DFT results

Crystal & Symmetry & Theory & Result & experiment \\
\hline
B4 Dy1 Ir4 & P4$_{2}$/n & DFT (PBE) & E$_f$ -0.56 eV/atom & - \\
Mg1 Pb1 Te4 Tl2 & I$\bar{4}$2m & hybrid DFT (HSE06) & E$_f$ -0.42 eV/atom & - \\
trigonal Ge (germanium) & P-3m1, No. 164 & DFT (r2SCAN) & mass density 5.32 g/cm^3; energy relative to competing phases 83 meV per atom; cohesive energy (E$_{coh}$) 3.80 eV/atom; electronic DOS g(E$_F$) 0.16 per eV per atom & Ge (Fd-3m): cohesive energy 3.87 eV per atom (bulk 3D crystal); Ge (fcc, Fd-3m): density 5.32 g/cm³ (293 K) \\
monoclinic O$_{46}$Sm$_{30}$ & Cm, No. 8 & DFT (r2SCAN) & E$_f$ -3.66 eV/atom & - \\
monoclinic BiFeO$_3$ (bismuth ferrite) & P2/c, No. 13 & DFT (r2SCAN) & mean atomic volume 16.2 A^3/atom & BiFeO3 (R3c): volume 12.46 Å³/atom (298 K, diffraction) \\
ZnIr2S4 & Fd-3m & r2SCAN+rVV10 & mass density 7.77 g/cm^3; energy relative to competing phases 18 meV per atom; cohesive energy (E$_{coh}$) 4.80 eV/atom & - \\
rhombohedral Cl$_6$CsRu & R-3, No. 148 & r2SCAN+rVV10 & mean atomic volume 26.9 A^3/atom & - \\
tetragonal BiCaF$_6$ & P4$_2$/m, No. 84 & DFT (PBEsol) & E$_f$ -2.73 eV/atom & - \\